Computed values

Si: the Si(001) surface with 1 P and 1 H added, structure 347be5 by r²SCAN -> energy difference ΔE with respect to the starting configuration -0.65 eV
Cd2As3Cl (C2/c) by HSE06 -> calculated smallest direct gap 1.98 eV
tetragonal V5Si2 (I4/mcm, #140), spin polarisation off by r²SCAN -> calculated energy band gap 0.00 eV
tetragonal Ti3Pt2Bi2 (I4/mmm, #139) by r2SCAN+rVV10 -> mass density 11.22 g/cm3, decomposition energy (negative if stable) 139 meV/atom, cohesive energy per atom 5.10 eV atom⁻¹, N(EF) 0.72 per eV per atom
Si dimer terminated by F on the left atom and H on the right by VASP (PBE, half hole) -> Si(2p) core-electron binding energy shift at the right atom 0.19 eV
tetragonal AcTcSi (P4/nmm, #129) by r²SCAN -> mass density 8.25 g/cm3, decomposition energy (negative if stable) 1 meV/atom, cohesive energy per atom 5.35 eV atom⁻¹, N(EF) 0.70 per eV per atom
B11 TiAu (P4/nmm, #129) by r2SCAN+rVV10 -> cell volume per atom 16.6 A^3/atom; vs experiment: TiAu (Pm-3m): volume 17.23 Å³/atom (diffraction)
orthorhombic TbPdGa2 (Cmcm, #63) by r²SCAN -> cell volume per atom 18.4 A^3/atom
tetragonal La3Ac2Ni6Si6 (I4/mmm, #139) by r2SCAN+rVV10 -> E_f -0.70 eV atom⁻¹
sample of germanium with an initial P concentration of 2×10¹⁹ cm⁻³ in the top 60 nm and 1×10¹⁶ cm⁻³ background Ga, held at 633 °C for 27 seconds by VASP (r2SCAN) with the Fermi model -> active doping level at the surface 1.93 10¹⁹ cm⁻³
monoclinic Ba3Ta5N10 (C2/m, #12) by PBE -> E_f -1.03 eV atom⁻¹
tetragonal LiBiOCl2 (P4/nmm, #129) by HSE06 -> calculated smallest direct gap 3.73 eV
scheelite-type cesium pertechnetate by PBEsol -> E_f -1.76 eV atom⁻¹
cubic RaSrO2 (Fd-3m, #227) by r²SCAN -> mass density 7.11 g/cm3, decomposition energy (negative if stable) 50 meV/atom, cohesive energy per atom 4.94 eV atom⁻¹
tetragonal Eu2Ni3Sb4 (P-4m2, #115) by r²SCAN -> maximum local moment m_max 6.81 Bohr magnetons, μ_0M_s 0.00 T, magnitude of the spin polarisation P at the Fermi energy 0.0 %, energy of the lowest non-ferromagnetic order relative to the ferromagnetic state -9 meV per magnetic atom
orthorhombic potassium bifluoride (KHF2) (Pnnm, #58) by r²SCAN -> cell volume per atom 16.1 A^3/atom; vs experiment: KHF2 (I4/mcm): volume 13.68 Å³/atom (diffraction)
Te–Al in 2 µm of silicon, doped to 1.2e15 cm⁻³ by VASP (PBE, full mesh) -> first defect level above the valence band maximum 0.866 eV, last defect level's depth below Ec 0.288 eV, log₁₀ of the dark current density J_dark -20.0 A/cm²
monoclinic KSbO2 (C2/c, #15) by G₀W₀@r2SCAN (with r2SCAN's spin-orbit coupling added) -> calculated spin-orbit-corrected G0W0 minimum direct gap 3.77 eV, calculated Eg,dir − Eg (G0W0+SOC) 0.00 eV
rhombohedral chromium(III) chloride by r2SCAN+rVV10 (remark: the magnetic order is undecided) -> magnetization M 0.75 Bohr magnetons per atom; vs experiment: saturation moment per atom 0.72 μB (in a saturating field, magnetometry)
(0001) hexagonal BaPtCu surface (P6_3/mmc, #194) by r²SCAN -> surface formation energy 0.92 J m⁻²
InMo6S8 Chevrel phase by r²SCAN -> cell volume per atom 18.6 A^3/atom
orthorhombic cesium lead bromide by HSE06 with spin-orbit coupling -> HSE06 band gap including spin-orbit coupling 1.51 eV, VB-edge spin splitting Δv from HSE06 0.000 meV, Rashba parameter at the valence band maximum (HSE06) 0.00 eV Å, conduction-band-edge spin splitting calculated with HSE06 0.000 meV, Rashba parameter at the conduction band minimum (HSE06) 0.00 eV Å, valley splitting at the valence band maximum (HSE06) 0.000 meV
(10-10) hexagonal BaIr surface (P6_3/mmc, #194) by PBE -> work function Φ 2.01 eV
Hg PKA in GaSb (ε = −1%) by PBEsol -> Frenkel pair energy 2.73 eV
4H-SiC:Al ([Al] = 10^17.8 cm⁻³, growth temperature 2000 °C, anion share 1) by VASP (PBEsol with hybrid band edges) -> log10 hole carrier concentration (cm-3) 15.75, log10 of the compensating charge density in e/cm³ 14.33, base-10 logarithm of the equilibrium solubility in cm⁻³ 20.11, supersaturation (μ − μ_sat) -1.64 eV
monoclinic ThO(TeO3) (P2_1/c, #14), (100) slab by HSE06, with the vacuum from r2SCAN+rVV10 -> HSE06 ionisation potential (IP) 6.46 eV, HSE06 electron affinity of the most stable surface 1.22 eV
orthorhombic Ce3Ni4Si4 (Immm, #71) by r²SCAN -> cell volume per atom 17.3 A^3/atom
Be4TeSe3 (P-43m) by vdW-DF-cx -> calculated energy band gap 1.96 eV
tetragonal ZrCl2F2 (I4/mmm, #139) by r2SCAN+rVV10 -> mass density 2.75 g/cm3, cohesive energy per atom 5.10 eV atom⁻¹
monoclinic BaOsO5 (Cm, #8), spin polarisation off by r2SCAN+rVV10 -> cell volume per atom 15.6 A^3/atom
Mg9Rh6Pt4Al2 (I4/mmm), (001) surface by RPBE -> H adsorption energy (RPBE) -0.13 eV, energy of adsorption of CO (GGA-RPBE) -0.26 eV, H adsorption energy minus CO adsorption energy (RPBE) 0.13 eV
tetragonal TbNi2B2C (I4/mmm, #139) by r²SCAN -> mass density 7.96 g/cm3, decomposition energy (negative if stable) -31 meV/atom, N(EF) 0.53 per eV per atom